Calculated properties

r2SCAN run on NaHg₂(101̄0) (P6/mmm, no. 191), 13.5 Å film (remark: doubtful: it includes the strain energy of another functional's geometry) finished: γ_surf = 0.54 J m-2
r2SCAN+D3(BJ) run on alpha-MgCl₂ (R3̄m, no. 166), atomically thin sheet, 2 layers finished: EA = 1.68 eV
HSE06@PBE run on stishovite (SiO2) (P42/mnm), under +1% of biaxial strain in the (001) plane finished: calculated largest eigenvalue gap in the neighborhood of the Fermi level = 7.028 eV, calculated occupied-unoccupied gap = 7.028 eV; vs measured: unstrained SiO2 (P42/mnm): optical gap 8.75 eV (single crystal, 290 K, optical absorption threshold)
PBEsol run on PdIn (Pm-3m), (110) surface, 11.5 Å film finished: density of states within about 0.2 eV of the Fermi energy = 0.429 states/eV per atom
MACE-MPA-0+D3(BJ) (machine-learned potential) run on CdHgZn₂Se₂S₂ (Pm, no. 6), indium atom occupying a mercury lattice site, 1 in 4 finished: substitutional energy = -0.64 eV
r2SCAN run on Pt2Mo-type VNi₂(0 0 1), 11.3 Å film finished: vacuum work function = 4.95 eV
PBE run on ordered MoP₀.₅As₁.₅ (Cm, no. 8), silicon atom occupying an arsenic lattice site (site 1 of 3), 11.1% Si finished: density of states within about 0.4 eV of the Fermi energy = 0.328 states/eV per atom
LDA run on NbWS₂Se₂ (Cm, no. 8), atomically thin sheet, 1 layer finished: density of states within about 0.2 eV of the Fermi energy = 0.559 states/eV per atom
LDA run on Ni3Sn (Pmmn), (100) surface, 8.4 Å film (remark: doubtful) finished: density of states within about 0.2 eV of the Fermi energy = 0.986 states/eV per atom
PBE run on CuInSe₂(1 0 0) (Pmn2₁, no. 31), 6.2 Å film finished: γ_surf = 0.28 J m-2
r2SCAN run on ordered Ta₀.₅Nb₀.₅O₂ (Pmmm, no. 47) finished: unit-cell edge length a = 2.882 angstrom, b lattice parameter = 7.002 angstrom, unit cell dimension c = 7.008 angstrom, crystal density = 7.934 g cm⁻³, average distance from each atom to its closest neighbor = 2.005 angstrom, mean separation ⟨d⟩ between niobium and its 6 closest neighbors = 2.066 angstrom
PET-OMat-S (machine-learned potential) run on ordered Rb₀.₅K₀.₅Sr₃ (P6̄m2, no. 187) finished: shear modulus (VRH average) = 4.30 GPa, Hill-averaged Young's modulus = 10.95 GPa, elastic stiffness coefficient c11 = 13.80 GPa, elastic stiffness coefficient c12 = 7.28 GPa, elastic stiffness coefficient c13 = 2.44 GPa, elastic stiffness coefficient c33 = 20.04 GPa
PBEsol run on chalcopyrite AgGaSe₂(1 1 0), 6.4 Å film finished: ionization potential (IP) = 5.68 eV
optB88-vdW run on IrPtSi2 (Pmc21), (010) surface, 18.1 Å film (remark: doubtful: it includes the strain energy of another functional's geometry) finished: γ_surf = 2.32 J m-2
revPBE+D3(BJ) run on MgCdZn₃S₅(112̄0) (R3m, no. 160), 5.8 Å film (remark: doubtful: it includes the strain energy of another functional's geometry) finished: γ_surf = 0.85 J m-2
LAK run on hexagonal FeSe (P6₃/mmc, no. 194) finished: density of states within about 0.4 eV of the Fermi energy = 1.023 states/eV per atom, spin polarisation near the Fermi level = -46.33 %, maximum spin magnetic moment on a single atom = 3.198 μ_B